Computed values

monoclinic SrGa4O7 (space group C2/c); DFT (PBEsol); average volume per atom: 14 Å^3/atom [expt.: volume = 14.11 Å³/atom (diffraction)]